Calculated properties

LiZnN (lithium zinc nitride) (R3m) by GGA-PBEsol -> heat of formation -0.22 eV/atom; vs observed: LiZnN (F-43m): formation enthalpy = -137 kJ/mol (powder, high-temperature oxide melt drop solution calorimetry)
CoTeI (Pmmn), +2.4% uniaxial strain along [100], other dimensions held by rVV10 (remark: without LO-TO splitting) -> highest optical phonon frequency at Γ 224 cm^-1
Li2RaSiS4 (I-42m) by HSE -> theoretical energy band gap 3.85 eV
W3VC2N2 (R-3m) by AM05 -> DOS within ~0.2 eV of EF 0.596 states/eV per atom
LiY2AuO2Te2 (P-4m2) by OFR2 -> theoretical lowest direct band-gap energy E_dir 1.553 eV
Ca4AgAs (P2/m) by SOGGA -> DOS within ~0.2 eV of EF 0.615 states/eV per atom
Sn2GeSi5 (Cmm2) by PET-OMAD-S (machine-learned potential) -> lowest ω_opt(Γ) (< 0 if imaginary) 54.39 cm^-1, directionally averaged lattice thermal conductivity κL at room temperature 24.04 W/(m·K), average lattice thermal conductivity of the isotopically pure crystal at room temperature 26.44 W/(m·K)
Be3Hg5S6Se2 (P3m1) by M06-SX -> theoretical lowest direct band-gap energy E_dir 0.454 eV
PdPt3S4 (C2/m) by PET-MAD-S 1.6 (machine-learned potential) -> lowest ω_opt(Γ) (< 0 if imaginary) -108.3 cm^-1
BeMgSe2 (I-42d) by GGA-PBEsol -> elastic tensor component C13 50.57 GPa, elastic tensor component C33 71.26 GPa, elastic tensor component C44 38.60 GPa, Poisson's ratio (Hill) 0.308, longitudinal sound velocity vl (polycrystalline) 5.074 km/s, transverse sound velocity vt of the polycrystalline aggregate 2.671 km/s
NbN (I41md), +1.2% biaxial strain in the (001) plane by CHGNet 0.3.0+D3(BJ) (machine-learned potential) -> mean atomic volume 10.9 Å^3/atom; vs observed: unstrained NbN (Fm-3m): volume = 10.57 Å³/atom (diffraction)
Cd2AgAlTe4 (I-42m) by PBEsol+D3(BJ) -> CBM effective mass 0.08 m_e
HfTiAl2 (P4/mmm), +1.5% [001]/[110] shear strain by PET-MAD-S 1.6 (machine-learned potential) -> lowest ω_opt(Γ) (< 0 if imaginary) 201.6 cm^-1
Zr4NiSn (I422) by vdW-DF3-opt2 -> mean atomic volume 20.4 Å^3/atom
TiTa2VC2 (Pm) by PET-OMAD-S (machine-learned potential) -> heat of formation -0.64 eV/atom
BaIrSiO6 (P312) by r²SCAN (remark: doubtful) -> unit-cell edge length a 4.977 Å, unit-cell parameter c 5.807 Å
MnPb (P213) by HISS -> theoretical energy band gap 0.00 eV
Hf3TiRh4As4 (P-43m) by HSE -> mean atomic volume 17.8 Å^3/atom
Rh2CdHg3 (Cmmm), [010] axis strained uniaxially by -1.5% by r²SCAN -> unit-cell edge length a 4.243 Å, b lattice parameter 12.69 Å, unit-cell parameter c 3.992 Å, density 14.22 g cm⁻³, mean nearest-neighbor separation 2.837 Å, d_min(Cd–first shell) 2.905 Å
Ga3P2Sb (Cm) by PET-OMAD-S (machine-learned potential) (remark: without LO-TO splitting) -> highest optical phonon frequency at Γ 355 cm^-1; vs observed: Ga3P2Sb (alloy, F-43m): highest zone-centre phonon = 335 cm⁻¹ (film, Raman scattering)
B3N2P (I-4m2) by mBJ -> CBM effective mass 0.49 m_e
Rb2PdH6 (Fm-3m) by r²SCAN (remark: doubtful) -> hole effective mass mh* harmonically averaged over directions 4.013 m_e
HfRu2In (P4/mmm) by DFT-LDA -> heat of formation -0.43 eV/atom
ZnTe (F-43m), -2.4% uniaxial strain along [110] by SG4 -> theoretical lowest direct band-gap energy E_dir 1.209 eV; vs observed: unstrained ZnTe (sphalerite, F-43m): band gap = 2.25 eV (at Γ)
Zr2AgIn (P4/mmm) by DFT-LDA -> mean atomic volume 19.6 Å^3/atom
BaCaPt2N2 (P-4m2) by HSE -> theoretical energy band gap 0.00 eV
BaSrSc4In2Ga2 (Amm2) by r²SCAN+rVV10+SOC -> mean atomic volume 27.8 Å^3/atom
Pt2Cd3 (P-3m1) by HSE -> mean atomic volume 20.0 Å^3/atom
Hg3Zn3Se2S2Te2 (Cm) by r²SCAN -> CBM effective mass 0.06 m_e
ScPdCu4 (F-43m) by GGA-PBEsol -> highest Gamma-point phonon wavenumber of the calculated cell 350.5 cm^-1, Poisson's ratio (Hill) 0.322, longitudinal sound velocity vl (polycrystalline) 5.259 km/s, transverse sound velocity vt of the polycrystalline aggregate 2.696 km/s, Debye characteristic temperature from elastic data 380.5 K
Ag2MnPbSe4 (I-42m) by GGA-PBEsol (remark: doubtful: it relaxed to a cell whose proportions differ from the given one's by over 8%) -> DOS within ~0.2 eV of EF 0.395 states/eV per atom, near-EF spin polarization 74.40 %, maximum local spin moment 3.191 μ_B
Ag2CuAsO4 (P1) by GAM -> theoretical lowest direct band-gap energy E_dir 0.719 eV